Hf2GeSiO8 (C2/m) / r2SCAN+rVV10 / volume 10.5 Å³/atom
rutile SnO2 (P42/mnm), at 5 GPa / DFT-PBEsol / volume 11.9 Å³/atom; vs observed: SnO2 (P42/mnm) at ambient pressure: volume 11.92 Å³/atom (diffraction)
tetragonal ZrNi6Al (P4/mmm, No. 123), -3% equibiaxial strain in (110) / DFT-r2SCAN / volume 11.5 Å³/atom
CaTiIr2Ge (I-4m2) / DFT-PBEsol / volume 18.2 Å³/atom
orthorhombic Sc2AlP (Cmcm, No. 63) / DFT-PBEsol / volume 19.3 Å³/atom
tetragonal Cs3TaO8 (I-42m, No. 121) / DFT-PBEsol / volume 18.6 Å³/atom
rhombohedral Al2S3 (R-3, No. 148) / DFT (LDA) / volume 17.1 Å³/atom
rhombohedral BaLaNO (R3m, No. 160), +1.5% equibiaxial strain in (10-10) / DFT-HSE06 / volume 20.1 Å³/atom
rhombohedral NaYIn2Cl6 (R3, No. 146) / rev-vdW-DF2 / volume 28.7 Å³/atom
MgScTiCSn (Pmmm) / DFT-PBEsol / volume 16.5 Å³/atom
trigonal Pb4Hg2Se5Te (P-3m1, No. 164) / MACE-MPA-0 (machine-learned potential) / volume 29.0 Å³/atom
V2GaC (P63/mmc), +1.5% biaxial strain in the (0001) plane / DFT-PBEsol / volume 11.8 Å³/atom
TiRh2Al3 (P4/mmm) / DFT-r2SCAN / volume 14.2 Å³/atom
tetragonal Ga4NPAs2 (P-42m, No. 111) / DFT-r2SCAN / volume 18.8 Å³/atom
rhombohedral BeZnSeTe (R3m, No. 160) / B3LYP+SOC / volume 23.9 Å³/atom
CdHgZn2Se4 (P3m1) / PET-OMAD-S (machine-learned potential) / volume 25.3 Å³/atom
SrZn2O3 (Immm), -3% biaxial strain in the (001) plane / MS1 / volume 12.2 Å³/atom
cubic ordered Mg0.25Hg0.75Te (P-43m, No. 215) / AM05 / volume 34.8 Å³/atom
KAlS2 (I-4m2) / DFT-PBEsol / volume 22.1 Å³/atom
tetragonal CaLaRh2 (P4/mmm, No. 123) / DFT (LDA) / volume 20.2 Å³/atom
LaGe (Pnma) / SevenNet-l3i5 (machine-learned potential) / volume 27.1 Å³/atom; vs observed: LaGe (Cmcm): volume 26.46 Å³/atom (diffraction)
TaNb3PN3 (Cm) / DFT-r2SCAN / volume 12.1 Å³/atom
hexagonal LuRu3B2 (P6/mmm, No. 191) / PET-OMat-S (machine-learned potential) / volume 13.0 Å³/atom; vs observed: volume 12.88 Å³/atom (diffraction)
orthorhombic Sn2GePb5 (Cmm2, No. 35) / rev-vdW-DF2 / volume 38.4 Å³/atom